Simulation summary

| Compound | Space group | Functional | Remark | Result | observed |
|---|---|---|---|---|---|
| orthorhombic TaMnSi | Pnma | GGA-PBE | - | maximum local moment m<sub>max</sub> 1.84 μ_B; magnetization 0.53 T; magnitude of the spin polarization at the Fermi level 12 %; ferromagnetic stabilization energy relative to the lowest competing magnetic order 40 meV per magnetic atom | - |
| monoclinic CoSc<sub>4</sub>Cl<sub>5</sub> | C2/m | r²SCAN | - | maximum local moment m<sub>max</sub> 0.71 μ_B; magnetization 0.00 T; ferromagnetic stabilization energy relative to the lowest competing magnetic order -98 meV per magnetic atom | - |
| orthorhombic BaRh<sub>5</sub>Sb<sub>3</sub> | Cmcm | r²SCAN | - | calculated density 9.16 g/cc; cohesive energy of the solid 4.70 eV/atom; DOS at E<sub>F</sub> 0.49 per eV per atom | - |
| cubic IrSbTe | P2<sub>1</sub>3 | HSE06 | - | calculated direct gap E<sub>g</sub>^dir 1.61 eV | - |
| tetragonal CaCd<sub>2</sub>Ge<sub>2</sub> | I4/mmm | r²SCAN | - | formation energy from the elements -0.28 eV/atom | - |
| tetragonal PdBi | I4<sub>1</sub>/a | r²SCAN | - | calculated density 12.19 g/cc; cohesive energy of the solid 3.38 eV/atom; DOS at E<sub>F</sub> 0.429 per eV per atom | PdBi (sobolevskite, P63/mmc): density 11.88 g/cm³ (X-ray density) |
| trigonal Ta<sub>3</sub>SI<sub>7</sub> | P3m1 | r2SCAN+D3 | - | ΔE<sub>vac</sub> across an isolated layer 1.03 eV | - |
| tetragonal CsCu<sub>4</sub>Se<sub>4</sub> | I4/m | r²SCAN | - | formation energy from the elements -0.41 eV/atom | - |
| cubic NaMgH<sub>3</sub> (sodium magnesium hydride) | Pm-3m | r²SCAN | - | net magnetization 0.00 μ_B/atom | - |
| WC-type zirconium monosulfide | P-6m2 | r²SCAN | - | calculated density 5.72 g/cc; energy above the convex hull of competing phases -196 meV/atom; cohesive energy of the solid 6.18 eV/atom; DOS at E<sub>F</sub> 0.07 per eV per atom | - |
| tetragonal Li<sub>4</sub>YScSi<sub>4</sub> | P4/mmm | GGA-PBE | - | formation energy from the elements -0.45 eV/atom | - |
| orthorhombic NaCN (sodium cyanide) | Imm2 | r2SCAN+rVV10 | - | calculated band gap E<sub>g</sub> 5.91 eV | - |
| tetragonal Y<sub>4</sub>ScNi<sub>2</sub>BiF | I4/mcm | r²SCAN | the magnetic order is undecided | net magnetization 0.26 μ_B/atom | - |
| orthorhombic MnO<sub>2</sub> (manganese dioxide) | Pmmn | GGA-PBE | - | formation energy from the elements -1.57 eV/atom | MnO2 (P42/mnm): formation enthalpy -520 kJ/mol (298 K, Kubaschewski thermochemical tables) |
| rhombohedral InAsF<sub>6</sub> | R-3 | r2SCAN+rVV10 | - | calculated density 4.37 g/cc; energy above the convex hull of competing phases 281 meV/atom; cohesive energy of the solid 3.67 eV/atom | - |
| triclinic RbSbS<sub>2</sub> | P-1 | r2SCAN+rVV10 | - | net magnetization 0.00 μ_B/atom | - |
| orthorhombic NaSiH<sub>3</sub> (sodium silanide) | Pnma | r²SCAN | - | calculated density 1.47 g/cc; cohesive energy of the solid 2.64 eV/atom | - |
| PX-phase lead titanate | - | r2SCAN+rVV10 | - | formation energy from the elements -2.58 eV/atom | PbTiO3 (tetragonal, P4mm): formation enthalpy -1145.2 kJ/mol (298 K) |
| cubic PbCl<sub>2</sub> (lead chloride) | Fm-3m | r2SCAN+rVV10 | - | formation energy from the elements -1.43 eV/atom | PbCl2 (Pnma): formation enthalpy -85.9 kcal/mol (single crystal, 298 K, emf) |
| monoclinic VMnB<sub>2</sub> | Cc | r²SCAN | - | formation energy from the elements -0.63 eV/atom | - |
| Np2AgAu3Ge4 | P-4m2 | r²SCAN | - | cell volume per atom 20.2 Å³ per atom | - |
| orthorhombic CaAg<sub>2</sub> | Imma | r²SCAN | - | bulk elastic modulus 56 GPa | - |
| orthorhombic Co<sub>5</sub>NiPt<sub>2</sub> | Amm2 | r²SCAN | - | cell volume per atom 12.0 Å³ per atom | - |
| ReCoNi4 | P-6 | r²SCAN | - | cell volume per atom 11.1 Å³ per atom | - |